{"compound": "rhodium sulfide (Rh2S3)", "space_group": "No. 60", "method": "BEEF-vdW", "formation energy [eV/atom]": -0.45, "experimental value": "formation enthalpy -262.8 kJ/mol (298 K)"}
{"compound": "LaB4", "space_group": "P4/mbm", "method": "GGA-PBEsol", "formation energy [eV/atom]": -0.59}
{"compound": "CdCl2-type NiI2", "space_group": "No. 166", "method": "GGA-PBEsol", "formation energy [eV/atom]": -0.11, "experimental value": "formation enthalpy -96.42 kJ/mol, or -0.3331 eV/atom (298.15 K, value selected in a critical review of measurements)"}
{"compound": "Pb3Bi2S6", "space_group": "Cmcm", "method": "B3LYP", "remark": "it relaxed far from the starting structure", "formation energy [eV/atom]": -0.49}